Relaxed structures from a DFT study of Mo on Ga's site in Ga2O3 (R-3c)

They can include metastable forms and reference structures, such as a clean host or a free molecule. Learned potentials proposed many of the starting structures, and made any amorphous part.

A periodic cell (Ga31MoO48, charge +3), relaxed in r2SCAN with forces of up to 0.30 eV/Å left:
80
Lattice="-4.9855 -8.6352 0 -9.971 0 0 -4.9855 -2.8784 -8.9624" pbc="T T T"
Ga -14.954 -8.636 -8.66
Ga -10.033 -8.569 -8.736
Ga -7.503 -4.406 -8.734
Ga -12.369 -4.298 -8.734
O -13.934 -10.089 -7.851
O -16.721 -8.79 -7.851
O -9.231 -7.076 -7.856
O -14.208 -7.025 -7.852
O -11.479 -5.74 -7.857
O -9.196 -4.457 -7.856
O -9.133 -10.124 -7.81
O -11.725 -8.798 -7.834
O -6.455 -5.758 -7.833
O -14.165 -4.298 -7.806
O -6.603 -2.844 -7.809
O -11.725 -2.713 -7.832
Ga -12.454 -7.169 -7.027
Ga -7.507 -7.204 -7.028
Ga -9.947 -2.902 -7.026
Mo -4.979 -2.88 -6.986
Ga -17.321 -10.043 -6.371
Ga -12.552 -9.982 -6.372
Ga -14.989 -5.886 -6.371
Ga -9.969 -5.759 -6.421
O -15.636 -10.213 -5.59
O -10.756 -10.235 -5.6
O -8.26 -8.547 -5.635
O -13.253 -8.443 -5.591
O -15.977 -7.26 -5.59
O -10.963 -7.199 -5.615
O -8.223 -5.898 -5.615
O -13.237 -5.849 -5.634
O -10.722 -4.179 -5.615
O -5.699 -4.204 -5.604
O -8.409 -2.884 -5.636
O -13.448 -2.839 -5.604
Ga -9.969 -8.611 -4.763
Ga -12.441 -4.333 -4.761
Ga -7.497 -4.331 -4.762
Ga -14.955 -8.638 -4.718
Ga -12.462 -7.192 -4.179
Ga -7.48 -7.199 -4.178
Ga -9.964 -2.883 -4.179
Ga -4.984 -2.879 -4.03
O -11.472 -8.638 -3.378
O -9.203 -7.329 -3.363
O -11.714 -5.634 -3.361
O -6.724 -5.618 -3.378
O -8.989 -4.308 -3.363
O -4.001 -4.337 -3.366
O -11.71 -3.015 -3.377
O -6.737 -3 -3.365
O -4.211 -1.299 -3.366
O -6.498 -8.639 -3.346
O -14.199 -7.323 -3.346
O -9.211 -1.31 -3.346
Ga -9.968 -5.758 -2.557
Ga -5.004 -5.773 -2.553
Ga -2.469 -1.453 -2.551
Ga -7.479 -1.415 -2.55
Ga -9.934 -8.639 -1.955
Ga -12.479 -4.348 -1.955
Ga -7.494 -4.286 -1.956
Ga -14.955 -8.636 -1.934
O -5.753 -4.435 -1.151
O -8.196 -8.777 -1.089
O -13.213 -8.741 -1.092
O -10.668 -7.078 -1.128
O -5.766 -7.079 -1.094
O -13.467 -5.786 -1.091
O -8.478 -5.705 -1.127
O -10.758 -4.495 -1.127
O -3.253 -2.773 -1.147
O -8.244 -2.714 -1.09
O -10.929 -1.456 -1.092
O -5.943 -1.437 -1.148
Ga -12.38 -7.18 -0.371
Ga -7.532 -7.136 -0.372
Ga -9.995 -2.958 -0.372
Ga -4.983 -2.881 -0.306

A periodic cell (Ga31MoO48, charge +1, atomic moments summing to 1.9 μB), relaxed in r2SCAN with forces of up to 0.30 eV/Å left:
80
Lattice="-4.9855 -8.6352 0 -9.971 0 0 -4.9855 -2.8784 -8.9624" pbc="T T T"
Ga -14.954 -8.637 -8.669
Ga -9.986 -8.603 -8.696
Ga -7.496 -4.36 -8.701
Ga -12.421 -4.316 -8.7
O -8.983 -10.037 -7.881
O -11.475 -5.758 -7.851
O -14.155 -4.465 -7.873
O -6.744 -2.781 -7.868
O -13.971 -10.078 -7.844
O -16.69 -8.758 -7.846
O -11.709 -8.778 -7.836
O -14.194 -7.069 -7.846
O -9.215 -7.061 -7.848
O -6.48 -5.758 -7.84
O -9.213 -4.452 -7.849
O -11.709 -2.738 -7.839
Ga -12.452 -7.188 -7.021
Ga -7.486 -7.192 -7.02
Ga -9.964 -2.891 -7.02
Mo -4.99 -2.884 -6.971
Ga -17.39 -10.046 -6.426
Ga -12.514 -10.033 -6.415
Ga -14.956 -5.822 -6.423
Ga -9.969 -5.758 -6.428
O -15.685 -10.208 -5.599
O -10.76 -10.189 -5.57
O -13.234 -8.482 -5.596
O -8.242 -8.519 -5.611
O -15.948 -7.219 -5.596
O -10.954 -7.194 -5.603
O -13.22 -5.877 -5.611
O -8.232 -5.892 -5.604
O -10.725 -4.188 -5.605
O -5.734 -4.23 -5.573
O -13.423 -2.857 -5.582
O -8.441 -2.882 -5.613
Ga -14.957 -8.637 -4.754
Ga -9.966 -8.613 -4.763
Ga -12.448 -4.332 -4.764
Ga -7.497 -4.328 -4.761
Ga -12.463 -7.196 -4.182
Ga -7.476 -7.198 -4.183
Ga -9.97 -2.879 -4.184
Ga -4.988 -2.878 -4.082
O -11.478 -8.633 -3.362
O -6.497 -8.637 -3.358
O -14.199 -7.324 -3.357
O -9.208 -7.323 -3.361
O -11.707 -5.63 -3.362
O -6.724 -5.626 -3.36
O -8.993 -4.316 -3.363
O -4.003 -4.326 -3.362
O -11.707 -3.011 -3.365
O -6.731 -3.006 -3.359
O -9.214 -1.31 -3.36
O -4.219 -1.305 -3.359
Ga -9.969 -5.758 -2.541
Ga -4.99 -5.767 -2.537
Ga -7.482 -1.428 -2.538
Ga -2.478 -1.442 -2.539
Ga -14.955 -8.637 -1.943
Ga -9.962 -8.633 -1.946
Ga -12.46 -4.328 -1.948
Ga -7.484 -4.316 -1.946
O -13.213 -8.759 -1.122
O -8.227 -8.77 -1.121
O -10.712 -7.07 -1.123
O -5.751 -7.073 -1.117
O -13.447 -5.758 -1.126
O -8.465 -5.746 -1.123
O -10.73 -4.462 -1.125
O -5.744 -4.444 -1.133
O -3.252 -2.761 -1.134
O -8.231 -2.747 -1.125
O -10.943 -1.45 -1.119
O -5.954 -1.442 -1.133
Ga -12.442 -7.186 -0.322
Ga -7.497 -7.181 -0.32
Ga -9.967 -2.906 -0.321
Ga -4.984 -2.882 -0.3

A periodic cell (Ga31MoO48, charge -1, atomic moments summing to 3.6 μB), relaxed in r2SCAN with forces of up to 0.32 eV/Å left:
80
Lattice="-4.9855 -8.6352 0 -9.971 0 0 -4.9855 -2.8784 -8.9624" pbc="T T T"
Ga -14.954 -8.637 -8.675
Ga -9.976 -8.611 -8.687
Ga -12.436 -4.325 -8.687
Ga -7.494 -4.338 -8.687
O -8.927 -9.982 -7.886
O -11.473 -5.767 -7.851
O -14.147 -4.548 -7.884
O -6.833 -2.743 -7.885
O -13.996 -10.071 -7.845
O -11.705 -8.764 -7.844
O -16.673 -8.745 -7.843
O -14.192 -7.09 -7.843
O -9.211 -7.055 -7.848
O -6.494 -5.759 -7.846
O -9.222 -4.45 -7.847
O -11.706 -2.747 -7.844
Ga -12.454 -7.196 -7.019
Ga -7.48 -7.191 -7.019
Ga -9.97 -2.886 -7.019
Mo -4.984 -2.879 -6.957
Ga -12.5 -10.058 -6.434
Ga -17.409 -10.047 -6.435
Ga -14.947 -5.802 -6.434
Ga -9.969 -5.759 -6.432
O -15.693 -10.205 -5.598
O -13.229 -8.497 -5.598
O -8.236 -8.506 -5.602
O -15.939 -7.211 -5.595
O -10.95 -7.19 -5.599
O -13.212 -5.888 -5.603
O -8.235 -5.893 -5.603
O -5.748 -4.261 -5.55
O -10.721 -4.193 -5.604
O -8.455 -2.883 -5.6
O -10.781 -10.164 -5.549
O -13.375 -2.85 -5.55
Ga -14.954 -8.637 -4.761
Ga -9.969 -8.616 -4.765
Ga -12.445 -4.33 -4.766
Ga -7.493 -4.329 -4.764
Ga -12.465 -7.196 -4.184
Ga -7.475 -7.2 -4.185
Ga -9.967 -2.878 -4.185
Ga -4.985 -2.878 -4.141
O -11.488 -8.628 -3.352
O -6.496 -8.637 -3.36
O -14.197 -7.325 -3.357
O -9.212 -7.321 -3.364
O -11.703 -5.629 -3.364
O -6.726 -5.637 -3.35
O -8.993 -4.323 -3.366
O -4 -4.32 -3.363
O -11.695 -3.007 -3.352
O -6.724 -3.012 -3.358
O -9.214 -1.31 -3.357
O -4.228 -1.305 -3.358
Ga -9.969 -5.758 -2.539
Ga -4.981 -5.76 -2.539
Ga -7.479 -1.44 -2.538
Ga -2.489 -1.438 -2.539
Ga -12.455 -4.316 -1.95
Ga -14.954 -8.637 -1.934
Ga -9.976 -8.633 -1.949
Ga -7.477 -4.328 -1.949
O -13.214 -8.768 -1.119
O -8.244 -8.768 -1.142
O -10.726 -7.066 -1.127
O -5.742 -7.068 -1.119
O -8.459 -5.759 -1.124
O -13.436 -5.746 -1.14
O -10.721 -4.453 -1.128
O -5.738 -4.445 -1.132
O -8.227 -2.763 -1.142
O -3.252 -2.755 -1.131
O -10.95 -1.443 -1.116
O -5.958 -1.444 -1.128
Ga -12.458 -7.184 -0.312
Ga -7.49 -7.201 -0.312
Ga -9.96 -2.892 -0.312
Ga -4.983 -2.881 -0.302

A periodic cell (Ga31MoO48, atomic moments summing to 0.9 μB), relaxed in r2SCAN with forces of up to 0.30 eV/Å left:
80
Lattice="-4.9855 -8.6352 0 -9.971 0 0 -4.9855 -2.8784 -8.9624" pbc="T T T"
Ga -14.956 -8.638 -8.677
Ga -9.978 -8.612 -8.689
Ga -12.436 -4.326 -8.69
Ga -7.495 -4.339 -8.688
O -8.93 -9.985 -7.887
O -9.213 -7.056 -7.851
O -11.472 -5.767 -7.853
O -14.145 -4.548 -7.883
O -9.224 -4.451 -7.851
O -6.838 -2.742 -7.882
O -13.998 -10.07 -7.844
O -11.708 -8.764 -7.847
O -16.675 -8.747 -7.846
O -14.194 -7.091 -7.845
O -6.495 -5.762 -7.848
O -11.706 -2.748 -7.848
Ga -12.457 -7.195 -7.021
Ga -7.482 -7.193 -7.021
Ga -9.971 -2.887 -7.02
Mo -4.987 -2.883 -6.974
Ga -12.502 -10.057 -6.435
Ga -17.412 -10.05 -6.437
Ga -14.949 -5.801 -6.436
Ga -9.97 -5.76 -6.435
O -15.695 -10.206 -5.599
O -10.783 -10.163 -5.557
O -13.231 -8.496 -5.598
O -8.238 -8.507 -5.604
O -15.941 -7.212 -5.599
O -10.954 -7.191 -5.604
O -13.214 -5.89 -5.603
O -8.237 -5.895 -5.605
O -5.75 -4.26 -5.557
O -10.72 -4.195 -5.605
O -13.376 -2.856 -5.557
O -8.458 -2.885 -5.602
Ga -14.956 -8.638 -4.763
Ga -9.972 -8.618 -4.77
Ga -12.445 -4.331 -4.769
Ga -7.494 -4.331 -4.769
Ga -12.467 -7.197 -4.187
Ga -7.477 -7.202 -4.188
Ga -9.968 -2.879 -4.188
Ga -4.984 -2.879 -4.154
O -11.489 -8.629 -3.353
O -6.497 -8.637 -3.36
O -14.199 -7.326 -3.359
O -9.215 -7.322 -3.368
O -11.704 -5.63 -3.366
O -6.726 -5.638 -3.354
O -8.992 -4.323 -3.368
O -4.001 -4.32 -3.366
O -11.696 -3.008 -3.353
O -6.722 -3.013 -3.365
O -9.215 -1.31 -3.36
O -4.229 -1.308 -3.366
Ga -9.97 -5.759 -2.54
Ga -4.983 -5.761 -2.541
Ga -7.48 -1.443 -2.541
Ga -2.491 -1.439 -2.542
Ga -9.978 -8.634 -1.954
Ga -12.457 -4.316 -1.953
Ga -7.477 -4.33 -1.953
Ga -14.957 -8.639 -1.935
O -13.217 -8.768 -1.12
O -8.248 -8.77 -1.147
O -10.727 -7.067 -1.129
O -5.744 -7.069 -1.12
O -8.462 -5.762 -1.129
O -13.439 -5.747 -1.145
O -10.722 -4.454 -1.13
O -5.74 -4.447 -1.133
O -8.226 -2.764 -1.146
O -3.253 -2.755 -1.133
O -10.953 -1.445 -1.12
O -5.96 -1.446 -1.133
Ga -12.459 -7.184 -0.313
Ga -7.493 -7.203 -0.313
Ga -9.96 -2.893 -0.312
Ga -4.984 -2.882 -0.304

A periodic cell (Ga31MoO48, charge +2, atomic moments summing to 0.9 μB), relaxed in r2SCAN with forces of up to 0.38 eV/Å left:
80
Lattice="-4.9855 -8.6352 0 -9.971 0 0 -4.9855 -2.8784 -8.9624" pbc="T T T"
Ga -14.946 -8.637 -8.665
Ga -10.005 -8.601 -8.707
Ga -7.491 -4.355 -8.696
Ga -12.365 -4.301 -8.744
O -16.699 -8.762 -7.85
O -9.226 -7.066 -7.853
O -11.484 -5.74 -7.856
O -9.207 -4.452 -7.85
O -14.177 -4.315 -7.86
O -6.692 -2.768 -7.859
O -13.962 -10.08 -7.845
O -9.044 -10.051 -7.812
O -11.719 -8.773 -7.833
O -14.208 -7.022 -7.848
O -6.458 -5.749 -7.829
O -11.714 -2.726 -7.846
Ga -12.456 -7.174 -7.026
Ga -7.504 -7.191 -7.022
Ga -9.96 -2.892 -7.018
Mo -4.95 -2.909 -6.975
Ga -17.368 -10.027 -6.412
Ga -12.526 -10.024 -6.414
Ga -14.997 -5.873 -6.366
Ga -9.972 -5.756 -6.427
O -15.674 -10.212 -5.598
O -10.743 -10.237 -5.605
O -13.24 -8.47 -5.601
O -8.254 -8.519 -5.616
O -15.972 -7.255 -5.586
O -10.962 -7.197 -5.611
O -8.232 -5.894 -5.608
O -13.241 -5.85 -5.632
O -10.728 -4.185 -5.608
O -5.733 -4.222 -5.582
O -8.434 -2.88 -5.616
O -13.425 -2.838 -5.599
Ga -9.969 -8.62 -4.768
Ga -12.444 -4.332 -4.754
Ga -7.506 -4.33 -4.759
Ga -14.953 -8.65 -4.738
Ga -12.462 -7.199 -4.186
Ga -7.482 -7.206 -4.174
Ga -9.97 -2.882 -4.183
Ga -4.991 -2.889 -4.052
O -11.472 -8.644 -3.381
O -14.196 -7.326 -3.361
O -9.21 -7.331 -3.362
O -11.712 -5.637 -3.366
O -6.728 -5.627 -3.367
O -8.994 -4.314 -3.356
O -4.002 -4.336 -3.362
O -11.708 -3.018 -3.367
O -6.739 -3.008 -3.361
O -9.214 -1.314 -3.351
O -4.215 -1.31 -3.371
O -6.495 -8.643 -3.349
Ga -7.48 -1.425 -2.555
Ga -9.969 -5.765 -2.547
Ga -4.999 -5.777 -2.54
Ga -2.475 -1.45 -2.537
Ga -9.946 -8.635 -1.954
Ga -14.952 -8.638 -1.94
Ga -12.47 -4.341 -1.95
Ga -7.487 -4.31 -1.943
O -5.939 -1.449 -1.154
O -8.214 -8.778 -1.113
O -13.203 -8.747 -1.112
O -10.695 -7.077 -1.128
O -5.748 -7.073 -1.113
O -13.454 -5.772 -1.108
O -8.465 -5.737 -1.115
O -10.742 -4.486 -1.129
O -5.746 -4.441 -1.14
O -3.239 -2.767 -1.13
O -8.24 -2.727 -1.1
O -10.93 -1.454 -1.103
Ga -9.992 -2.94 -0.359
Ga -12.413 -7.176 -0.336
Ga -7.495 -7.179 -0.326
Ga -4.97 -2.888 -0.303

A periodic cell (Ga31MoO48, charge +3), relaxed in HSE06 with forces of up to 0.20 eV/Å left:
80
Lattice="-4.9855 -8.6352 0 -9.971 0 0 -4.9855 -2.8784 -8.9624" pbc="T T T"
Ga -14.954 -8.636 -8.657
Ga -10.038 -8.569 -8.735
Ga -7.501 -4.411 -8.735
Ga -12.368 -4.293 -8.736
O -9.232 -7.078 -7.857
O -11.48 -5.737 -7.858
O -9.193 -4.457 -7.857
O -13.932 -10.087 -7.848
O -9.156 -10.135 -7.794
O -16.72 -8.792 -7.849
O -11.73 -8.793 -7.835
O -14.209 -7.024 -7.849
O -6.457 -5.764 -7.836
O -14.164 -4.272 -7.793
O -6.583 -2.86 -7.795
O -11.72 -2.711 -7.835
Ga -12.452 -7.163 -7.029
Ga -7.511 -7.205 -7.029
Ga -9.944 -2.905 -7.03
Mo -4.981 -2.88 -6.985
Ga -17.319 -10.046 -6.37
Ga -12.55 -9.98 -6.37
Ga -14.993 -5.884 -6.369
Ga -9.969 -5.758 -6.42
O -15.638 -10.211 -5.589
O -10.753 -10.24 -5.604
O -8.255 -8.548 -5.636
O -13.251 -8.447 -5.589
O -15.973 -7.257 -5.588
O -10.96 -7.198 -5.615
O -13.24 -5.853 -5.634
O -8.225 -5.898 -5.616
O -10.722 -4.181 -5.616
O -5.697 -4.198 -5.609
O -8.412 -2.88 -5.636
O -13.456 -2.838 -5.608
Ga -9.965 -8.614 -4.77
Ga -12.444 -4.334 -4.769
Ga -7.498 -4.327 -4.77
Ga -14.954 -8.637 -4.715
Ga -12.461 -7.196 -4.181
Ga -7.477 -7.197 -4.18
Ga -9.968 -2.881 -4.18
Ga -4.984 -2.878 -4.024
O -11.47 -8.639 -3.382
O -9.2 -7.331 -3.366
O -11.717 -5.634 -3.365
O -6.724 -5.616 -3.382
O -8.989 -4.306 -3.366
O -4.003 -4.335 -3.362
O -11.711 -3.017 -3.38
O -6.735 -3.001 -3.36
O -4.212 -1.302 -3.359
O -6.496 -8.637 -3.345
O -14.197 -7.324 -3.344
O -9.212 -1.309 -3.345
Ga -9.969 -5.758 -2.565
Ga -5.005 -5.774 -2.558
Ga -2.464 -1.451 -2.558
Ga -7.48 -1.414 -2.558
Ga -9.933 -8.64 -1.953
Ga -12.482 -4.349 -1.953
Ga -7.492 -4.286 -1.953
Ga -14.954 -8.636 -1.925
O -8.196 -8.775 -1.089
O -13.208 -8.738 -1.094
O -10.67 -7.076 -1.131
O -5.771 -7.078 -1.094
O -13.466 -5.787 -1.089
O -8.479 -5.708 -1.13
O -10.758 -4.496 -1.131
O -5.752 -4.436 -1.146
O -3.253 -2.771 -1.145
O -8.246 -2.716 -1.09
O -10.927 -1.462 -1.093
O -5.945 -1.437 -1.145
Ga -12.379 -7.179 -0.372
Ga -7.534 -7.136 -0.372
Ga -9.996 -2.962 -0.373
Ga -4.983 -2.881 -0.301

A periodic cell (Ga31MoO48, charge +2, net moment 1 μB), relaxed in HSE06 with forces of up to 0.18 eV/Å left:
80
Lattice="-4.9855 -8.6352 0 -9.971 0 0 -4.9855 -2.8784 -8.9624" pbc="T T T"
Ga -14.945 -8.637 -8.664
Ga -10.005 -8.605 -8.702
Ga -12.363 -4.299 -8.746
Ga -7.486 -4.349 -8.689
O -16.7 -8.764 -7.851
O -9.227 -7.066 -7.852
O -11.484 -5.738 -7.855
O -6.675 -2.765 -7.852
O -11.711 -2.725 -7.851
O -13.961 -10.077 -7.842
O -9.06 -10.064 -7.806
O -11.721 -8.767 -7.834
O -14.21 -7.02 -7.846
O -6.457 -5.752 -7.829
O -9.204 -4.45 -7.849
O -14.175 -4.288 -7.845
Ga -12.455 -7.172 -7.029
Ga -7.506 -7.192 -7.027
Ga -9.96 -2.892 -7.023
Mo -4.949 -2.91 -6.971
Ga -17.367 -10.028 -6.413
Ga -12.523 -10.022 -6.413
Ga -15 -5.876 -6.362
Ga -9.972 -5.755 -6.424
O -15.677 -10.21 -5.597
O -10.739 -10.243 -5.607
O -13.24 -8.474 -5.599
O -8.251 -8.52 -5.615
O -15.97 -7.255 -5.584
O -10.961 -7.196 -5.611
O -13.244 -5.853 -5.635
O -8.233 -5.896 -5.611
O -10.73 -4.185 -5.61
O -5.734 -4.217 -5.593
O -8.438 -2.877 -5.615
O -13.432 -2.835 -5.609
Ga -9.968 -8.622 -4.772
Ga -12.448 -4.332 -4.763
Ga -7.507 -4.33 -4.768
Ga -14.952 -8.651 -4.736
Ga -12.462 -7.202 -4.186
Ga -7.48 -7.205 -4.174
Ga -9.973 -2.884 -4.184
Ga -4.992 -2.887 -4.046
O -11.472 -8.646 -3.383
O -14.195 -7.326 -3.36
O -9.209 -7.332 -3.363
O -11.715 -5.635 -3.37
O -6.726 -5.625 -3.371
O -8.992 -4.314 -3.358
O -4.004 -4.333 -3.362
O -11.711 -3.017 -3.37
O -6.736 -3.01 -3.358
O -9.215 -1.315 -3.352
O -4.217 -1.312 -3.365
O -6.495 -8.644 -3.347
Ga -9.97 -5.765 -2.553
Ga -7.482 -1.426 -2.562
Ga -4.999 -5.778 -2.544
Ga -2.474 -1.449 -2.54
Ga -14.952 -8.638 -1.933
Ga -9.945 -8.635 -1.95
Ga -12.474 -4.339 -1.948
Ga -7.485 -4.312 -1.939
O -8.213 -8.777 -1.111
O -13.202 -8.75 -1.116
O -10.698 -7.075 -1.131
O -5.748 -7.072 -1.116
O -13.452 -5.772 -1.108
O -8.464 -5.741 -1.116
O -10.743 -4.487 -1.132
O -5.743 -4.443 -1.134
O -3.237 -2.763 -1.125
O -8.242 -2.731 -1.098
O -10.927 -1.457 -1.1
O -5.94 -1.45 -1.15
Ga -9.993 -2.946 -0.361
Ga -12.415 -7.179 -0.341
Ga -7.492 -7.181 -0.324
Ga -4.967 -2.888 -0.298

A periodic cell (Ga31MoO48, charge +1, net moment 2 μB), relaxed in HSE06:
80
Lattice="-4.9855 -8.6352 0 -9.971 0 0 -4.9855 -2.8784 -8.9624" pbc="T T T"
Ga -14.954 -8.637 -8.667
Ga -9.982 -8.611 -8.689
Ga -7.493 -4.356 -8.694
Ga -12.424 -4.316 -8.695
O -8.988 -10.053 -7.881
O -11.475 -5.757 -7.85
O -14.161 -4.449 -7.87
O -6.722 -2.783 -7.863
O -13.968 -10.078 -7.842
O -16.688 -8.759 -7.844
O -11.708 -8.778 -7.834
O -14.194 -7.067 -7.844
O -9.215 -7.063 -7.847
O -6.481 -5.759 -7.84
O -9.211 -4.451 -7.847
O -11.708 -2.739 -7.839
Ga -12.451 -7.187 -7.024
Ga -7.487 -7.193 -7.023
Ga -9.965 -2.891 -7.024
Mo -4.991 -2.886 -6.96
Ga -17.392 -10.046 -6.428
Ga -12.515 -10.031 -6.413
Ga -14.958 -5.822 -6.423
Ga -9.969 -5.757 -6.427
O -15.689 -10.207 -5.599
O -10.753 -10.195 -5.581
O -13.233 -8.484 -5.595
O -8.241 -8.519 -5.611
O -15.947 -7.217 -5.596
O -10.953 -7.194 -5.605
O -13.222 -5.877 -5.612
O -8.232 -5.892 -5.606
O -10.726 -4.188 -5.607
O -5.733 -4.223 -5.583
O -13.436 -2.86 -5.594
O -8.442 -2.88 -5.614
Ga -14.958 -8.637 -4.757
Ga -9.965 -8.614 -4.769
Ga -12.45 -4.331 -4.769
Ga -7.496 -4.327 -4.767
Ga -12.462 -7.196 -4.182
Ga -7.475 -7.196 -4.183
Ga -9.972 -2.879 -4.185
Ga -4.989 -2.877 -4.068
O -11.477 -8.636 -3.365
O -6.497 -8.635 -3.36
O -14.198 -7.323 -3.36
O -9.209 -7.325 -3.363
O -11.708 -5.628 -3.364
O -6.723 -5.624 -3.363
O -8.991 -4.316 -3.366
O -4.003 -4.324 -3.361
O -11.709 -3.009 -3.367
O -6.73 -3.006 -3.358
O -9.215 -1.31 -3.363
O -4.221 -1.305 -3.358
Ga -9.97 -5.757 -2.543
Ga -4.989 -5.768 -2.54
Ga -7.485 -1.429 -2.542
Ga -2.478 -1.439 -2.541
Ga -14.954 -8.637 -1.942
Ga -9.965 -8.632 -1.941
Ga -12.459 -4.324 -1.943
Ga -7.482 -4.319 -1.942
O -13.213 -8.762 -1.125
O -8.228 -8.769 -1.12
O -10.719 -7.069 -1.122
O -5.75 -7.074 -1.118
O -13.445 -5.757 -1.128
O -8.462 -5.752 -1.123
O -10.726 -4.457 -1.125
O -5.742 -4.448 -1.126
O -8.231 -2.751 -1.127
O -3.251 -2.757 -1.128
O -10.944 -1.448 -1.12
O -5.957 -1.443 -1.128
Ga -12.451 -7.188 -0.319
Ga -7.492 -7.187 -0.318
Ga -9.964 -2.898 -0.319
Ga -4.984 -2.883 -0.295

A periodic cell (Ga31MoO48, net moment 1 μB), relaxed in HSE06:
80
Lattice="-4.9855 -8.6352 0 -9.971 0 0 -4.9855 -2.8784 -8.9624" pbc="T T T"
Ga -14.956 -8.638 -8.672
Ga -9.977 -8.616 -8.684
Ga -12.441 -4.324 -8.684
Ga -7.492 -4.336 -8.684
O -8.934 -9.994 -7.881
O -9.213 -7.057 -7.85
O -11.475 -5.766 -7.852
O -14.154 -4.539 -7.879
O -9.222 -4.45 -7.85
O -6.821 -2.743 -7.88
O -14 -10.07 -7.842
O -11.706 -8.764 -7.845
O -16.673 -8.746 -7.842
O -14.193 -7.093 -7.842
O -6.497 -5.76 -7.846
O -11.707 -2.749 -7.845
Ga -12.456 -7.196 -7.025
Ga -7.482 -7.193 -7.024
Ga -9.972 -2.887 -7.025
Mo -4.985 -2.882 -6.969
Ga -12.505 -10.059 -6.437
Ga -17.411 -10.049 -6.437
Ga -14.95 -5.806 -6.436
Ga -9.97 -5.759 -6.434
O -15.698 -10.205 -5.599
O -10.773 -10.167 -5.572
O -13.23 -8.5 -5.598
O -8.237 -8.509 -5.603
O -15.941 -7.212 -5.597
O -10.952 -7.192 -5.605
O -13.216 -5.89 -5.604
O -8.237 -5.895 -5.606
O -5.752 -4.253 -5.573
O -10.722 -4.195 -5.607
O -13.386 -2.86 -5.573
O -8.459 -2.884 -5.603
Ga -14.956 -8.638 -4.766
Ga -9.971 -8.618 -4.774
Ga -12.446 -4.329 -4.774
Ga -7.493 -4.331 -4.773
Ga -12.465 -7.197 -4.188
Ga -7.477 -7.201 -4.187
Ga -9.968 -2.879 -4.188
Ga -4.985 -2.88 -4.147
O -11.488 -8.631 -3.354
O -6.497 -8.637 -3.362
O -14.198 -7.326 -3.361
O -9.216 -7.322 -3.37
O -11.703 -5.627 -3.369
O -6.725 -5.636 -3.354
O -8.991 -4.324 -3.37
O -4.002 -4.318 -3.369
O -11.697 -3.007 -3.353
O -6.72 -3.012 -3.368
O -9.215 -1.311 -3.361
O -4.231 -1.31 -3.368
Ga -9.97 -5.759 -2.541
Ga -4.98 -5.761 -2.544
Ga -7.482 -1.445 -2.544
Ga -2.492 -1.436 -2.544
Ga -14.956 -8.638 -1.933
Ga -9.981 -8.634 -1.95
Ga -12.455 -4.314 -1.95
Ga -7.476 -4.331 -1.949
O -13.219 -8.77 -1.12
O -8.249 -8.77 -1.148
O -10.734 -7.067 -1.127
O -5.741 -7.07 -1.12
O -8.459 -5.767 -1.127
O -13.438 -5.745 -1.147
O -10.72 -4.449 -1.128
O -5.737 -4.449 -1.129
O -8.226 -2.766 -1.149
O -3.253 -2.753 -1.129
O -10.952 -1.442 -1.119
O -5.965 -1.446 -1.128
Ga -12.468 -7.185 -0.309
Ga -7.488 -7.21 -0.309
Ga -9.956 -2.885 -0.308
Ga -4.985 -2.881 -0.301

A periodic cell (Ga31MoO48, charge +3), relaxed in DD-RSH-CAM with forces of up to 0.37 eV/Å left:
80
Lattice="-4.9855 -8.6352 0 -9.971 0 0 -4.9855 -2.8784 -8.9624" pbc="T T T"
Ga -14.954 -8.636 -8.664
Ga -10.041 -8.566 -8.74
Ga -7.501 -4.416 -8.74
Ga -12.364 -4.292 -8.74
O -9.233 -7.077 -7.857
O -11.48 -5.736 -7.858
O -9.193 -4.457 -7.857
O -13.931 -10.087 -7.849
O -9.163 -10.14 -7.787
O -16.72 -8.793 -7.849
O -11.732 -8.791 -7.836
O -14.21 -7.023 -7.849
O -6.457 -5.767 -7.837
O -14.165 -4.263 -7.787
O -6.575 -2.863 -7.788
O -11.717 -2.71 -7.836
Ga -12.452 -7.162 -7.023
Ga -7.512 -7.206 -7.024
Ga -9.943 -2.905 -7.023
Mo -4.981 -2.88 -6.985
Ga -17.316 -10.045 -6.373
Ga -12.552 -9.979 -6.373
Ga -14.993 -5.887 -6.373
Ga -9.969 -5.758 -6.424
O -15.641 -10.211 -5.587
O -10.75 -10.242 -5.61
O -8.251 -8.547 -5.633
O -13.251 -8.449 -5.587
O -15.972 -7.256 -5.586
O -10.96 -7.198 -5.614
O -13.241 -5.857 -5.631
O -8.226 -5.899 -5.615
O -10.722 -4.181 -5.615
O -5.697 -4.195 -5.615
O -8.415 -2.877 -5.633
O -13.459 -2.84 -5.614
Ga -9.962 -8.613 -4.766
Ga -12.445 -4.337 -4.765
Ga -7.5 -4.325 -4.766
Ga -14.954 -8.637 -4.711
Ga -12.461 -7.198 -4.183
Ga -7.475 -7.196 -4.183
Ga -9.97 -2.879 -4.183
Ga -4.984 -2.878 -4.028
O -11.468 -8.641 -3.384
O -9.199 -7.332 -3.366
O -11.718 -5.635 -3.365
O -6.723 -5.614 -3.384
O -8.989 -4.304 -3.366
O -4.003 -4.332 -3.36
O -11.714 -3.017 -3.382
O -6.732 -3.002 -3.358
O -4.213 -1.304 -3.358
O -6.495 -8.638 -3.345
O -14.198 -7.324 -3.344
O -9.212 -1.308 -3.344
Ga -9.969 -5.758 -2.563
Ga -5.004 -5.773 -2.555
Ga -2.465 -1.451 -2.555
Ga -7.48 -1.414 -2.555
Ga -9.933 -8.64 -1.957
Ga -12.483 -4.35 -1.957
Ga -7.492 -4.286 -1.957
Ga -14.954 -8.636 -1.929
O -8.195 -8.775 -1.087
O -13.207 -8.739 -1.095
O -10.67 -7.076 -1.133
O -5.771 -7.076 -1.095
O -13.467 -5.788 -1.087
O -8.48 -5.708 -1.133
O -10.757 -4.497 -1.133
O -5.753 -4.437 -1.145
O -3.253 -2.772 -1.145
O -8.247 -2.716 -1.088
O -10.929 -1.463 -1.093
O -5.945 -1.437 -1.144
Ga -12.376 -7.18 -0.372
Ga -7.535 -7.133 -0.371
Ga -9.998 -2.964 -0.373
Ga -4.983 -2.881 -0.297
